First-principles data

| formula | space group | system | experimental value | theory | remark | result |
|---|---|---|---|---|---|---|
| rhombohedral Ni5Co2Ru3 | No. 166 | - | - | MACE-MPA-0 (machine-learned potential) | - | minimum optical phonon frequency ω_min at the Γ point (imaginary modes negative) 60.29 cm^-1 |
| cubic ScLiCs2Cl6 | No. 225 | - | ScLiCs2Cl6 (R-3m): volume = 27.66 Å³/atom (diffraction) | SevenNet-l3i5 (machine-learned potential) | - | volume 28.2 Å³/atom |
| monoclinic GaTa2Cl6 | No. 12 | under biaxial strain of -0.5% in the (001) plane | - | r2SCAN+rVV10 | - | near-Fermi-level density of states (DOS, window half-width ≈ 0.2 eV) 0.099 states/eV per atom; E(ε) − E(0) 0.475 meV/atom; average in-plane stress (tensile positive) -0.412 GPa |
| cubic silane (SiH4) | No. 217 | under biaxial strain of -0.8% in the (111) plane | - | HSE06+D3 | - | crystallographic density D_x 0.769 g/cm³; mean distance to the closest neighbouring atom 1.480 angstrom; shortest H–neighbor distance in the first coordination shell 1.480 angstrom; largest H–ligand distance in the first coordination shell 1.481 angstrom |
| Cd2Pb3SnS6 | P3m1 | - | - | MS1 | - | volume 24.2 Å³/atom |
| trigonal Re2Mo2S7Se | No. 156 | at p = 1.5 GPa | - | HSE12s+SOC | - | near-Fermi-level density of states (DOS, window half-width ≈ 0.4 eV) 0.306 states/eV per atom |
| monoclinic Cu4PtCo3 | No. 10 | - | - | MACE-MPA-0 (machine-learned potential) | - | E_form 0.07 eV atom⁻¹ |
| triclinic Ga2MnS2Se2 | No. 1 | - | - | r2SCAN+rVV10 | - | reciprocal of the direction-averaged inverse hole effective mass 0.479 m_e; maximum site-projected spin moment 4.342 μ_B |
| tetragonal MgLi2SiS4 | No. 82 | under biaxial strain of +2% in the (001) plane | - | B1WC | - | computed smallest valence-to-conduction band gap at the same k-point 4.591 eV |
| PbSiO3 | Pm-3m | - | PbSiO3 (P2/c): volume = 14.79 Å³/atom (diffraction) | HSE06 hybrid DFT | - | volume 10.1 Å³/atom |
| tetragonal MoCa2O4 | No. 139 | - | - | DFT (PBEsol) | - | E_form -2.59 eV atom⁻¹ |
| monoclinic Ni2Pt5Co2Mn | No. 10 | - | - | DFT (PBEsol) | - | volume 13.1 Å³/atom |
| tetragonal Al4NiCoPt2 | No. 99 | - | - | HSE06 hybrid DFT | - | volume 12.9 Å³/atom |
| CaRuCuSi2 | I-4m2 | -1% biaxial strain in the (001) plane | - | r2SCAN meta-GGA | doubtful | E(ε) − E(0) 1.959 meV/atom |
| monoclinic Sn6S2OTe3 | No. 12 | - | - | r2SCAN meta-GGA | - | crystallographic density D_x 6.171 g/cm³; mean distance to the closest neighbouring atom 2.797 angstrom; unit-cell parameter a 7.318 angstrom; lattice constant b 12.76 angstrom; c-axis length 7.232 angstrom; β (conventional cell) 110.5 deg |
| trigonal CdInCsCl6 | No. 149 | - | - | DFT-LDA | - | computed smallest valence-to-conduction band gap at the same k-point 3.632 eV |